NbAs₂ [#12] by PET-OMAD-S (machine-learned potential) → shear modulus (Hill average) 74.23 GPa, Young's modulus (Hill average) 185.5 GPa, Poisson's ratio (Hill average) 0.250, longitudinal speed of sound in a polycrystal 5.424 km/s, transverse speed of sound in a polycrystal 3.133 km/s, elastic Debye temperature 396.8 K
Li₂HCl [#123] by DFT (PBEsol) → shear modulus (Hill average) 26.97 GPa, Young's modulus (Hill average) 64.16 GPa, highest zone-centre vibration of the computed cell 642.5 cm⁻¹, Poisson's ratio (Hill average) 0.189, longitudinal speed of sound in a polycrystal 6.700 km/s, transverse speed of sound in a polycrystal 4.148 km/s
PdPt3 [Pm-3m] by SevenNet-l3i5 (machine-learned potential) → shear modulus (Hill average) 58.82 GPa, Young's modulus (Hill average) 162.2 GPa, highest zone-centre vibration of the computed cell 170.3 cm⁻¹, energy of mixing from Pd and Pt in the Fm-3m structure -28.38 meV/atom, Poisson's ratio (Hill average) 0.379, longitudinal speed of sound in a polycrystal 4.052 km/s
AuCu₂In [#164] by PET-OMAD-S (machine-learned potential) → shear modulus (Hill average) 24.13 GPa, Young's modulus (Hill average) 67.59 GPa, elastic constant C11 129.8 GPa, elastic constant C12 99.48 GPa, elastic constant C13 99.84 GPa, elastic constant C33 174.7 GPa
ordered Cd₀.₅Zn₀.₅S [#156] by PET-OMAD-S (machine-learned potential) → shear modulus (Hill average) 23.24 GPa, Young's modulus (Hill average) 62.39 GPa, elastic constant C11 94.45 GPa, elastic constant C12 50.75 GPa, elastic constant C13 45.68 GPa, elastic constant C33 122.7 GPa
Ga4SbAs3 [P-43m] by PET-OMAD-S (machine-learned potential) → shear modulus (Hill average) 35.71 GPa, Young's modulus (Hill average) 89.41 GPa, elastic constant C11 92.36 GPa, elastic constant C12 43.91 GPa, elastic constant C44 46.32 GPa, Poisson's ratio (Hill average) 0.252
cubic SrF₂, P = 6 GPa by PET-OMAD-S (machine-learned potential) → shear modulus (Hill average) 38.45 GPa, Young's modulus (Hill average) 102.0 GPa, elastic constant C11 152.6 GPa, elastic constant C12 70.12 GPa, elastic constant C44 36.69 GPa, Poisson's ratio (Hill average) 0.326; vs experiment: SrF2 (Fm-3m) at ambient pressure: C11 = 124.8 GPa (298 K, ultrasonic pulse superposition), C44 = 30.4 GPa (single crystal); SrF2 (cubic, Fm-3m) at ambient pressure: shear modulus = 35 GPa (293 K, polycrystal average from single-crystal data), Young's modulus = 90 GPa (polycrystal, 293 K); SrF2 (fluorite, Fm-3m) at ambient pressure: C12 = 43.05 GPa (single crystal, 300 K, ultrasonic), Poisson's ratio = 0.289 (300 K, Hill average of single-crystal constants, ultrasonic pulse)
AlBPSb [P3m1], +1.6% uniaxial strain along [0001] by DFT (PBEsol) → shear modulus (Hill average) 58.55 GPa, Young's modulus (Hill average) 143.0 GPa, elastic constant C11 179.6 GPa, elastic constant C12 46.66 GPa, elastic constant C13 27.19 GPa